{"compound": "Au2Se3", "space_group": "Fdd2, No. 43", "method": "SevenNet-0 (machine-learned potential)", "remark": "doubtful: it relaxed to a cell whose proportions differ from the given one's by over 8%", "atomic volume [Å³ per atom]": 26.1}
{"compound": "SrAgOF", "space_group": "P4/nmm", "method": "DFT-PBE", "length of lattice vector a [Å]": 3.833, "unit cell dimension c [Å]": 8.728, "crystal density [g/cm³]": 5.970, "average nearest-neighbor distance [Å]": 2.496, "min. F–1NN distance [Å]": 2.451, "largest F–ligand distance in the first coordination shell [Å]": 2.710}
{"compound": "wurtzite InN", "space_group": "P63mc, No. 186", "system": "(0001) plane strained biaxially by -0.75%", "method": "PBE0", "computed electronic band gap [eV]": 1.42, "experiment": "unstrained InN (wurtzite, P63mc): band gap 0.7 eV (298 K, approximate)"}
{"compound": "InGaAl2O6", "space_group": "R3, No. 146", "method": "DFT-PBEsol", "length of lattice vector a [Å]": 5.021, "unit cell dimension c [Å]": 13.34, "crystal density [g/cm³]": 5.720, "average nearest-neighbor distance [Å]": 1.911}
{"compound": "InGaAlN3", "space_group": "P3m1", "system": "+0.75% biaxial strain in the (0001) plane", "method": "HSE06@PBE", "computed minimum vertical band gap [eV]": 1.882}
{"compound": "rutile-type SiO2", "system": "sheared by +2.25% between the [110] and [001] axes", "method": "DFT-PBEsol", "⟨ε∞⟩": 3.467, "experiment": "unstrained SiO2 (α-quartz, P3121): electronic permittivity 2.4"}
{"compound": "YScBN3", "space_group": "Pm, No. 6", "method": "MACE-MPA-0 (machine-learned potential)", "remark": "doubtful: it relaxed to a cell whose proportions differ from the given one's by over 8%; without LO-TO splitting", "maximum zone-center phonon frequency (no LO-TO splitting) [1/cm]": 1184}
{"compound": "ZrTaNbSi6", "space_group": "P2, No. 3", "method": "r²SCAN+rVV10", "DOS within ~0.2 eV of EF [states/eV per atom]": 0.209}
{"compound": "Ge3S2Se", "space_group": "P-3m1, No. 164", "method": "DFT-r2SCAN", "remark": "doubtful: it includes the strain energy of another functional's geometry", "E_f [eV atom⁻¹]": -0.14}
{"compound": "RuRhAl2", "space_group": "Fm-3m", "method": "DFT-r2SCAN", "atomic volume [Å³ per atom]": 13.2}
{"compound": "BiSbSe3", "space_group": "R3m", "method": "PET-OMAD-S+D3(BJ) (machine-learned potential)", "remark": "without LO-TO splitting", "maximum zone-center phonon frequency (no LO-TO splitting) [1/cm]": 200}
{"compound": "In8P7As", "space_group": "Cm, No. 8", "method": "DFT-PBEsol", "directionally averaged hole effective mass (harmonic mean) [m0]": 0.117}
{"compound": "PdNi5Al6", "space_group": "C2/m, No. 12", "method": "DFT-PBE", "DOS within ~0.4 eV of EF [states/eV per atom]": 0.410}
{"compound": "Fe3IrPtNi", "space_group": "P4mm, No. 99", "system": "in the Fe3CoPtNi lattice", "method": "DFT-PBEsol", "average nearest-neighbor distance [Å]": 2.436, "⟨dNN⟩ (Ir site, 14-fold coordination) [Å]": 2.684}
{"compound": "CoNiSi4", "space_group": "P4/mmm, No. 123", "method": "DFT-PBEsol", "length of lattice vector a [Å]": 3.775, "unit cell dimension c [Å]": 5.324, "crystal density [g/cm³]": 5.033, "average nearest-neighbor distance [Å]": 2.301, "min. Co–1NN distance [Å]": 2.297, "largest Co–ligand distance in the first coordination shell [Å]": 2.297}
{"compound": "face-centered cubic Pd", "method": "MEAM (force field)", "atomic volume [Å³ per atom]": 14.7, "experiment": "volume 14.71 Å³/atom (diffraction)"}